Calculated properties

- orthorhombic Cs₃ReO₅ (space group Cmcm): r2SCAN theoretical band gap 3.1 eV
- trigonal V₁₃S₂₅ (space group P-3): r2SCAN volume 18 Å³/atom
- orthorhombic Ag₃AsS₄ (space group Pmn2₁), P dopant on a S site: r2SCAN, against HSE06's band edges defect's donor level, below the conduction-band bottom 1.06 eV, defect's deepest level, from the nearer band edge 0.51 eV, defect's acceptor level, above the valence-band top 1.11 eV, defect's classical barrier to capture 0.76 eV, peak energy of the acceptor's emission 0.87 eV
- orthorhombic Ba₂PdH₄(111) (space group Pnma): r2SCAN+rVV10 surface energy 0.6 J/m2
- tetragonal ordered CdSe₀.₅S₀.₅ (space group I4₁/amd): the study of doping limits (r2SCAN+rVV10, against HSE06's band edges) n-type doping limit below the conduction-band bottom -1.04 eV
- tetragonal ordered Sn₀.₀₂₅Ge₀.₆₂₅Si₀.₃₅ (space group P-4): HSE06 with spin-orbit coupling theoretical band gap 0.9 eV
- orthorhombic Ag₂S₃(010) (space group Fdd2): r2SCAN+rVV10 surface energy 0.3 J/m2
- CaDy2Se4 (space group P2/m): a search for surface states (r2SCAN+rVV10) (remark: 4f levels left out) theoretical reach of empty surface states into the gap 0.00 eV, theoretical reach of filled surface states into the gap 0.00 eV, theoretical part of the gap that surface states fill 0.00 eV
- orthorhombic MnTaN₂(023) (space group Cmcm): r2SCAN+rVV10 (remark: perhaps lowered by a distortion) surface energy 2.2 J/m2
- rhombohedral La₇Al₅Ti₃O₂₄ (space group R3): HSE06 net magnetic moment 0.0 μB/atom
- cubic Sr₄Sb₆O₁₉ (space group I23), face: (3 2 1): r2SCAN+rVV10 (remark: with most of the surface rearranged) mean surface energy of the equilibrium shape 1.46 J/m², flatness of the equilibrium shape 1, elongation of the equilibrium shape 1, sphericity of the equilibrium shape 0.96, formation energy of a 5 nm particle -2.047 eV per atom
- tetragonal BeIn₂S₄ (space group I-4), Cd dopant on an In site: r2SCAN+rVV10, against HSE06's band edges defect's acceptor level, above the valence-band top 0.62 eV, defect's deepest level, from the nearer band edge 0.62 eV, peak energy of the acceptor's emission 1.86 eV, defect's classical barrier to capture 1.94 eV
- tetragonal Sr₂CoBON (space group P4/nmm): r2SCAN+rVV10 volume 14 Å³/atom
- orthorhombic NiTeO₃(100) (space group Pnma): r2SCAN+U surface energy 0.6 J/m2
- monoclinic ordered Ba₀.₂₅Sr₂.₇₅Fe₂O₆ (space group C2/m): r2SCAN+U formation energy -2.5 eV/atom
- orthorhombic HfNi (space group Pnma): r2SCAN density 12.28 g/cm³, energy above competing phases 15 meV/atom, cohesive energy 5.99 eV/atom, states at Fermi level 0.60 per eV per atom
- monoclinic Rb₂HfO₂(O₂) (space group C2/c): PBE0 theoretical band gap 6.1 eV
- cubic Hg₃Ge₂₃ (space group Pm-3n): r2SCAN+rVV10 (remark: with spin-orbit coupling) energy above competing phases 45 meV/atom
- trigonal Ti₂ReNi₂Ga (space group P-3m1): r2SCAN density 9.69 g/cm³, energy above competing phases 39 meV/atom, cohesive energy 5.33 eV/atom, states at Fermi level 0.75 per eV per atom
- BeB2O4 (space group I-4), (121) surface: r2SCAN surface energy 1.3 J/m2
- rhombohedral LaY₁₂Zr₂MoO₂₄ (space group R-3): r2SCAN volume 15 Å³/atom
- tetragonal Sr₅Sn₂O₉(001) (space group P4₂/mnm): r2SCAN surface energy 0.8 J/m2
- orthorhombic HfZnGa₅P₇(101) (space group C222): r2SCAN (remark: on (101), C next to Hf, H to P) energy of CH4's fragments side by side in r2SCAN -0.86 eV
- trigonal Li₃AgAu₂Ga₆O₁₂ (space group P-31m): an optimally tuned hybrid (PBE-based) tuned share of exact exchange at short range 27.4 %, spread of the Wannier function that it's tuned on 1.31 Å²
- rhombohedral Ca₂Sc₂O₅ (space group R-3m): r2SCAN+rVV10 density 3.81 g/cm³, energy above competing phases 77 meV/atom, cohesive energy 6.59 eV/atom
- Ho(OH)3 (space group P63/m): r2SCAN volume 8 Å³/atom; vs lab value: volume = 8.63 Å³/atom (diffraction)
- monoclinic ordered Ba₂.₅Sr₀.₅MgSi₂O₈(001) (space group P2): r2SCAN surface energy 0.9 J/m2
- trigonal ordered BeSe₀.₇₅S₀.₂₅ (space group P3m1): HSE06 formation energy -1.0 eV/atom
- rhombohedral CaMg₂MoO₆ (space group R3): DD-r2SCANH with spin-orbit coupling excess of the least direct gap over the band gap by DD-r2SCANH 0.00 eV
- orthorhombic Mo₃N₅ (space group Cmcm): r2SCAN+rVV10 theoretical band gap 0.0 eV
- trigonal PdCu₃In₂(01-12) (space group P-3m1), slab: large: RPBE adsorption energy of S by RPBE -1.21 eV
- tetragonal In₄Al₅As₉ (space group I-4m2): r2SCAN theoretical least direct gap 1.30 eV